F1 K2 O3 P1 (space group Pnma, orthorhombic) by SevenNet-0 (machine-learned potential) => volume per atom 17.2 Å³/atom; vs experimental value: volume 16.29 Å³/atom (diffraction)
N3 Nb2 Ta1 (space group Amm2, orthorhombic) by MACE-MPA-0 (machine-learned potential) => volume per atom 10.9 Å³/atom